First-principles data

[r2SCAN] tetragonal perovskite PbTiO3: V/N = 13 A^3/atom [experiment: volume 12.67 Å³/atom (158 K, diffraction)]
[r2SCAN] tetragonal BaTiO3, neutral vacancy on the oxygen sublattice (V_O) (next to 1 Ti), 30-atom cell: maximum site-projected spin moment = 0.192 μ_B
[LDA] tetragonal RhPtAl2(1 1 0) (P4/mmm, no. 123), 6.6 Å film: WF = 4.9 eV
[PBEsol] rhombohedral LaOF (R-3m), (0001) surface, 13.4 Å film: ionization potential = 5.6 eV
[PBEsol+D3] GaAl2PSbAs (P1) (remark: doubtful: it includes the strain energy of another functional's geometry): formation enthalpy = -0.3 eV/atom
[HSE06@PBE] orthorhombic BaCO3(0 0 1) (Pnma, no. 62), 4.4 Å film: ionization potential = 5.9 eV
[PBE+D3(BJ)] PdTa2Se5 (Cmcm): formation enthalpy = -0.7 eV/atom
[r2SCAN] InAl3As3Sb (Cm): electron effective mass m* = 0.11 m_0
[PBEsol] rhombohedral GeSe: computed electronic band gap = 0.4 eV [experiment: GeSe (orthorhombic, Pnma): band gap 1.1 eV (indirect)]
[PBEsol] orthorhombic MnCoPdNi (Pmm2, no. 25): lattice parameter a = 2.636 angstrom, unit cell dimension b = 3.557 angstrom, c-axis length = 5.202 angstrom, density ρ = 9.496 g cm⁻³, mean distance to the closest neighbouring atom = 2.461 angstrom, minimum distance between any two atoms = 2.413 angstrom
[PBE0@PBE] tetragonal BeZnO2 (I-42d, no. 122), substitutional gold on the zinc site (Au_Zn), 1 in 10: computed E_gap (HOMO-LUMO) = 2.258 eV, net spin magnetisation per cell = 1 μ_B, maximum site-projected spin moment = 0.393 μ_B
[HSE06] CuCrS2 (R3m): computed electronic band gap = 1.1 eV [experiment: CuCrS2 (R3m): band gap 0.83 eV (nanostructure, UV-vis-NIR absorption)]